Calculated properties

| Crystal | Space group | Method | Result | observed |
|---|---|---|---|---|
| Cs5Co2O7 | P2_1/c, #14 | r²SCAN+U | volume per atom 24.4 Å3/atom | - |
| Cs2HfI6 | Fm-3m | PBE | volume per atom 48.1 Å3/atom | volume 43.46 Å³/atom (diffraction) |
| KTaS3 | Cmc2_1, #36 | HSE06 | calculated E_gap 0.91 eV | - |
| Li2LaCuAs2 | P3m1, #156 | r2SCAN | mass density 5.57 g/cm3; decomposition energy ΔEd (compound minus competing phases) -22 meV/atom; atomisation energy per atom 3.82 eV per atom | - |
| libethenite-type zinc hydroxyphosphate | - | r²SCAN+rVV10 | volume per atom 10.9 Å3/atom | Zn2(PO4)(OH) (P-1): volume 10.82 Å³/atom (diffraction) |
| tetragonal BiOI | P4/nmm | an optimally tuned hybrid (PBE-based, with a spin-orbit correction) | calculated band gap indirectness (E_dir − Eg) from the optimally tuned hybrid 0.08 eV | - |
| BiNiReO6 | P21 | r2SCAN | volume per atom 14.8 Å3/atom | - |
| SrNiAs | P63/mmc | r2SCAN | formation enthalpy -0.88 eV per atom | - |
| Pb8Te7I2 | C2/m, #12 | HSE06 | calculated minimum direct energy gap 1.40 eV | - |
| norbergite-type Fe3BO6 | - | r2SCAN | magnetization M 0.00 μB per atom | - |
| Bi2CoFeO6 | P1, #1 | r²SCAN+U | calculated minimum direct energy gap 1.32 eV | - |
| Cs2Sb3 | Fmmm, #69 | HSEsol | formation enthalpy -0.42 eV per atom | - |
| Lu2YFe3Al3 | Imma | r2SCAN | formation enthalpy -0.30 eV per atom | - |
| Ca2VO4Cl | Pbcm, #57 | G0W0 with the Bethe-Salpeter equation (from r²SCAN) | calculated optical energy gap from BSE on top of G0W0 4.49 eV; lowest direct exciton energy (G0W0+BSE) 4.49 eV; calculated exciton binding energy included in the optical gap 1.83 eV | - |
| BeP2O6 | I-42m | DD-r²SCANH | calculated E_gap 11.37 eV | - |
| TlPbXeF3 | P4/nmm | r²SCAN+rVV10 | volume per atom 25.7 Å3/atom | - |